Simulation summary

Formula & Space group & Case & Functional & Result & expt. \\
\hline
CuAl2-type iron digermanide & - & - & revPBE & spin moment of iron 1.62 Bohr magnetons & ordered moment = 1.2 μB (tetragonal Al2Cu type, for Fe) \\
AlB2-type manganese diboride & P6/mmm & - & vdW-DF-cx & unit cell dimension a 2.995 Å; c-axis lattice parameter 2.916 Å & a = 3.006, c = 3.038 Å (powder, 300 K, X-ray diffraction) \\
CuSCN & Pbca & - & PBE0 & calculated electronic band gap 4.41 eV & CuSCN (phase not stated): band gap = 3.6 eV \\
antimonselite (diantimony triselenide) & - & - & PBE0 & characteristic Debye temperature Θ 141 K & Debye temperature = 177.1 K (calorimetric, PPMS relaxation calorimetry) \\
Cu$_{12}$Sb$_4$S$_{13}$ & I-43m & - & r2SCANh & formation energy per atom -0.33 eV atom⁻¹ & formation enthalpy = -929 kJ/mol (at 298 K, by electromotive force measurements) \\
LiOH (anhydrous lithium hydroxide) & P4/nmm & - & GGA-PBEsol & formation energy per atom -1.59 eV atom⁻¹ & formation enthalpy = -485 kJ/mol (tetragonal) \\
Ni$_3$Sn$_4$ & C2/m & - & rVV10 & unit cell dimension a 12.409 Å; unit-cell parameter b 4.138 Å; c-axis lattice parameter 5.314 Å; β 105.07 degrees & a = 12.214, b = 4.06, c = 5.219 Å (diffraction, on the paper's own axes) \\
Pb$_2$MnO$_4$ & P-42$_1$c & - & BLYP & unit cell dimension a 13.356 Å; c-axis lattice parameter 5.277 Å & a = 12.773, c = 5.142 Å (diffraction) \\
D023 HfAl3 & I4/mmm & on the r2SCAN structure & RPA & formation energy per atom -0.40 eV atom⁻¹ & formation enthalpy = -148 kJ/mol (give or take 0.021, at 300 K, by direct drop calorimetry) \\
CsYTe$_3$O$_8$ & R-3 & - & r2SCANh & average volume per atom 17.3 Å3/atom & volume = 17.48 Å³/atom (298 K, diffraction) \\
calcite CaCO3 & R-3c & - & revPBE & ε$_s$ 8.8 & static permittivity = 8 (calcite) \\
alpha-zirconium & P6$_3$/mmc & - & GGA-PBEsol & unit cell dimension a 3.184 Å; c-axis lattice parameter 5.116 Å & a = 3.232, c = 5.148 Å (α) \\